DFT results

Q: What does r2SCAN+rVV10 give for orthorhombic TlBa$_{3}$I$_{7}$ in Cmcm, No. 63?
A: The E$_{f}$ is -1.76 eV atom⁻¹.

Task: estimate the DFT (r2SCAN) result for pyrochlore Sc2Si2O7 in Fd-3m.
Answer: E$_{f}$ -3.37 eV atom⁻¹

Task: estimate the DFT (r2SCAN) result for the (1 0 1) orthorhombic IrZnIn surface in Pnma, No. 62.
Answer: work function 4.13 eV

Q: What does r2SCAN+rVV10 give for Cu2GaAlTe4 in C2?
A: The E$_{f}$ is -0.36 eV atom⁻¹.

Q: What does r2SCANh give for triclinic TiNbSbO$_{6}$ in P$\bar{1}$, No. 2?
A: The E$_{f}$ is -2.65 eV atom⁻¹.

Q: What does G0W0 with the Bethe-Salpeter equation (from r2SCAN) give for monoclinic zirconium nitride fluoride (ZrNF) in P2$_{1}$/c, No. 14 (remark: estimated for the indirect exciton, with the direct one at 3.61 eV)?
A: The computed optical band gap (G0W0-BSE) is 3.15 eV.

Q: What does DFT (r2SCAN) give for interstitial nickel in cubic ScHf$_{3}$N$_{4}$ in Pm$\bar{3}$m, No. 221?
A: The single-atom nickel binding energy in the host is -6.36 eV, the effective volume of one added nickel atom is 14.8 Å3 and the ΔM$_{tot}$ of the cell on adding one Ni atom is 0.00 μ_B.

Task: estimate the DFT (r2SCAN) result for the neutral lanthanum vacancy in hexagonal LaPtTlH$_{2}$ in P6$_{3}$/mmc, No. 194 (μ_La at the La-rich limit).
Answer: ΔE$_{f}$ 3.06 eV

Task: estimate the a hybrid's calculation of manganese's light (HSE06 ΔSCF on r2SCAN+U's structure, scaled to measurement) result for MgAl2SiN4 in Pmn21.
Answer: E$_{em}$(Mn²⁺) 1.936 eV

Task: estimate the DFT (r2SCAN) result for orthorhombic UPtGe in Pnma, No. 62.
Answer: shear elastic modulus 52 GPa and Young modulus 137 GPa

Q: What does r2SCAN+rVV10 give for monoclinic Na$_{2}$Gd$_{2}$Sb$_{2}$Se$_{9}$ in C2/m, No. 12?
A: The volumetric mass density is 5.62 g/cm3, the energy above the lowest-energy combination of other phases is 4 meV atom⁻¹ and the atomization energy per atom is 3.85 eV atom⁻¹.

Task: estimate the r2SCAN+rVV10 result for orthorhombic ScVSi in Pmmn, No. 59.
Answer: V/N 16.4 A^3/atom

Task: estimate the HSEsol result for CsSmGeSe4 in P212121 (remark: 4f levels left out).
Answer: computed smallest direct band-gap energy E$_{g}$,dir 2.58 eV and computed SOC-corrected band gap 2.47 eV
Experiment gives it a band gap of 2.2 eV (orthorhombic) and a band gap of 2.2 eV.

Q: What does r2SCAN+rVV10 give for the (0 1 1) orthorhombic KCuSc$_{2}$Se$_{4}$ surface in Cmcm, No. 63?
A: The E$_{surf}$ is 0.61 J m-2.

Task: estimate the DFT (r2SCAN) result for AgGa5O8 in F-43m.
Answer: net magnetization 0.00 μ_B/atom

Q: What does DFT (r2SCAN) give for the (1 0 1) tetragonal Fe$_{5}$Ni$_{3}$ surface in P4/mmm, No. 123?
A: The work function is 4.42 eV.

Task: estimate the DFT (r2SCAN) result for the (0 1 $\bar{1}$) triclinic Fe$_{3}$Al$_{3}$Ge$_{2}$ surface in P$\bar{1}$, No. 2.
Answer: E$_{surf}$ 1.25 J m-2

Task: estimate the DFT-LDA result for the (10$\bar{1}$0) rhombohedral Ca$_{2}$Al$_{7}$ surface in R$\bar{3}$m, No. 166.
Answer: E$_{surf}$ 1.02 J m-2

Task: estimate the DFT (PBEsol) result for the (1 1 0) facet of tetragonal dizirconium silicide (Zr$_{2}$Si) in I4/mcm, No. 140.
Answer: E$_{surf}$ 2.37 J m-2

Task: estimate the r2SCAN+rVV10 result for the (114) surface of Tl2MnCl4 in I4/mmm.
Answer: E$_{surf}$ 0.34 J m-2

Q: What does DFT (r2SCAN) give for hexagonal Nb$_{4}$SiC$_{3}$ in P6$_{3}$/mmc, No. 194?
A: The E$_{f}$ is -0.61 eV atom⁻¹.

Task: estimate the DFT (r2SCAN) result for the (1 0 1) tetragonal PrNi$_{2}$P$_{2}$ surface in I4/mmm, No. 139 (spin polarization neglected).
Answer: E$_{surf}$ 1.18 J m-2

Task: estimate the r2SCAN+U+rVV10 result for the (0 1 $\bar{1}$) triclinic Cu$_{5}$Cr$_{2}$O$_{10}$ surface in P$\bar{1}$, No. 2.
Answer: E$_{surf}$ 0.70 J m-2

Task: estimate the DFT (PBEsol) result for the (1 3 0) orthorhombic V$_{3}$CAs surface in Cmcm, No. 63.
Answer: E$_{surf}$ 1.56 J m-2